Simulation summary

With LDA, we obtain for cubic perovskite silver tantalate a volume of 11.9 A^3/atom. Measurements on AgTaO3 (R3c) find a volume of 12.10 Å³/atom (diffraction). Calculations on Mn₃Al₂B₂ (Cmmm) (spins alternating (100) planes) with PBEsol yield a volume of 9.8 A^3/atom.